NbS6Se4Sn4 (P3m1) (+3.6% shear, axes [11-20] and [1-100]) was studied in r2SCAN, where its density of states N(E) averaged over approximately E_F ± 0.4 eV equals 0.173 states/eV per atom.
Within PET-OMat-S+D3(BJ) (machine-learned potential), Cl4Cu2Mg (C2) is found to have a cell volume per atom of 21.2 Å³/atom.
Within HSE06, O6PbSnTi2 (Amm2) (-0.5% [100] uniaxial strain) is found to have a calculated E_g (direct) of 2.611 eV, a strain energy per atom of 0.110 meV atom⁻¹ and a uniaxial stress (+ tensile, − compressive) of -0.609 GPa.
Within LDA, Pu2Pt2Sn (P4/mbm) is found to have a magnetic moment of 2.02 μ_B/atom.
AlGaS2Te (P43) was studied in TASK (remark: doubtful), where its effective mass of electrons equals 1.04 mₑ.
Within rVV10, SiH4 (I-43m) (-2.4% biaxial strain in the (111) plane, other dimensions held) (remark: doubtful) is found to have an effective mass of electrons of 0.80 mₑ.
Within PBEsol, BiCs4O5Sb (Cm) is found to have a strong-absorption onset (α = 10 μm⁻¹) of 2.904 eV, a 589 nm reflectivity of 13.17 %, an index of refraction n for 589 nm light of 2.139, an extinction coefficient k at 589 nm of 0.000, an index of refraction n for 193 nm light of 1.987 and an extinction coefficient k at 193 nm of 0.834.
Fe2MnNb3 (P4/mmm) was studied in r2SCAN, where its cell parameter a equals 3.057 Å, its cell length c equals 9.260 Å, its crystal density equals 8.546 g cm⁻³ and its nearest-neighbor distance averaged over all atoms equals 2.651 Å.
Al2HgPo4 (I-4) ((001)-plane biaxial strain: +3%) was studied in PBEsol, where its strain energy per atom equals 5.254 meV atom⁻¹ and its average of the two in-plane principal stresses (tension taken as positive) equals 0.795 GPa.
O12Tl6W (R-3) (+6.75% shear, axes [11-20] and [0001]) was studied in HSE06, where its calculated bandgap energy equals 1.35 eV.
Within LDA, Cu4Cl2IBr (I-4) is found to have a formation energy from the elements of -0.41 eV per atom.
Ga2STi6 (Fm-3m) was studied in r2SCAN, where its polycrystalline longitudinal elastic wave velocity v_l equals 6.125 km s⁻¹, its transverse elastic wave velocity in the polycrystal equals 3.180 km s⁻¹ and its θ_D from the mean sound velocity equals 414.4 K.
BaMn2F6 (P-31m) (spins parallel) was studied in B3PW91, where its calculated bandgap energy equals 4.87 eV.
CRuTi2 (P63/mmc) was studied in RPA@r2SCAN (remark: doubtful: it includes the strain energy of another functional's geometry), where its formation energy from the elements equals -0.58 eV per atom.
Co2NiRu (Cm) (at p = 16 GPa) was studied in MACE-MPA-0 (machine-learned potential), where its cell volume per atom equals 11.1 Å³/atom.
Within PET-OMat-S (machine-learned potential), MgYNi4 (F-43m) (-2% uniaxial strain along [110]) is found to have a cell volume per atom of 14.1 Å³/atom.
AuCrFe2N (P4/mmm) was studied in PBEsol, where its elastic constant C13 equals 145.6 GPa, its elastic constant C33 equals 408.7 GPa, its elastic constant C44 equals 97.48 GPa, its largest local magnetic moment (spin contribution) equals 2.235 μB, its Poisson's ratio (Hill) equals 0.301 and its polycrystalline longitudinal elastic wave velocity v_l equals 5.703 km s⁻¹.
Within r2SCAN, MgVPO6 (Cm) (remark: doubtful) is found to have a hole effective mass m_h* harmonically averaged over directions of 5.973 mₑ.
MnV4 (R-3m) (using the V4W cell parameters) was studied in r2SCAN, where its density of states N(E) averaged over approximately E_F ± 0.2 eV equals 1.247 states/eV per atom.
AgInSn (F-43m) was studied in PET-OMat-S (machine-learned potential) (remark: without LO-TO splitting), where its highest Γ-point phonon frequency equals 120 1/cm.
In the lab, C3H6N8 (P-1) shows a volume of 8.57 Å³/atom (150 K, diffraction). C3H6N8 (P-1) was studied in PET-OMat-S+D3(BJ) (machine-learned potential), where its cell volume per atom equals 8.7 Å³/atom.
Hg3Zn4S3Te4 (R3m) was studied in PET-OMat-S (machine-learned potential), where its minimum optical phonon frequency ω_min at the Γ point (imaginary modes negative) equals 17.00 1/cm.
Within HISS, HfNbSnTi (P4mm) ((001)-plane biaxial strain: +1.6%) is found to have a density of states N(E) averaged over approximately E_F ± 0.2 eV of 0.435 states/eV per atom, a mean Fermi speed of 5.256 10⁵ m/s, a strain energy per atom of 7.198 meV atom⁻¹ and an average of the two in-plane principal stresses (tension taken as positive) of 3.551 GPa.
Within BLYP, BaBiCuS2Se (Cmcm) is found to have a hole effective mass m_h* harmonically averaged over directions of 1.188 mₑ.